Crystal & Symmetry & System & Theory & Remark & Volume [Å³ per atom] & lab value \\
\hline
TaW3Mo2 & Cm & -3% uniaxial strain along [010] & r2SCAN meta-GGA & - & 16.0 & - \\
delafossite CuCrO$_{2}$ & - & - & SevenNet-l3i5 (machine-learned potential) & not the ground state & 11.5 & volume = 10.91 Å³/atom (diffraction) \\